First-principles data

When PbZrO3 (100) (space group Amm2, #38) is calculated with r2SCAN, the surface energy is 0.93 J m-2.
We ran r²SCAN's bands fitted to HSE06's (with spin-orbit coupling) on Ca7Ge2Bi2 (space group R-3m, #166) (temperature: 900, bands: hse06, carriers: holes, doping: 19) and found that its band-gap energy of the bands employed, from HSE06 with spin-orbit coupling (SOC) is 0.82 eV.
When GaN (space group Pm-3n, #223) is calculated with HSE06, the average volume per atom is 13.9 Å3/atom. As measured, GaN (P63mc) has a volume of 11.52 Å³/atom (diffraction).
When K3TeSeSBr (space group Pm, #6) is calculated with r2SCAN, the average volume per atom is 34.5 Å3/atom.
When AlSi7C7N (0001) (space group R3m, #160) is calculated with r2SCAN (remark: may be polar), the surface energy is 3.68 J m-2.
We ran HSE06, on the structure from r²SCAN on GdAgTi2O6 (space group Pmn21) and found that its HSE06 electronic dielectric constant is 5.45.
When SrB2O4 (space group P63/mcm, #193) is calculated with HSE06, the calculated bandgap is 5.76 eV.
We ran HSE06 on B6As2P (space group Fddd, #70) and found that its calculated minimum direct band gap is 2.03 eV.